Calculated properties

K$_2$SnH$_6$ (space group Fm-3m)
functional: HSE
calculated least direct gap: 2.64 eV

GeO2 (space group Pbca)
functional: HSEsol
calculated least direct gap: 4.41 eV
density: 6.14 g/cm³
energy above competing phases: 63 meV/atom
observed: GeO2 (phase not stated): density 4.228 g/cm³ (given as specific gravity); GeO2 (rutile, P42/mnm): band gap 4.6 eV (single crystal, spectroscopic ellipsometry)

Zn4AlSbTe4 (space group R3m)
functional: HSE06+D3
calculated least direct gap: 2.16 eV
density: 5.52 g/cm³
energy above competing phases: 8 meV/atom

RhTa5O14 (space group P-1)
functional: HSE
calculated least direct gap: 3.35 eV

Y$_2$O$_2$Se (space group I4/mmm)
functional: HSE
calculated least direct gap: 3.46 eV

(OF$_2$)(PF$_5$) (space group P-1)
functional: HSE
calculated least direct gap: 6.26 eV

MgIn$_2$Se$_4$ (space group R-3m)
functional: HSE
calculated least direct gap: 1.29 eV

MgZnNbO$_2$F$_3$ (space group Pmn2$_1$)
functional: HSE
calculated least direct gap: 2.42 eV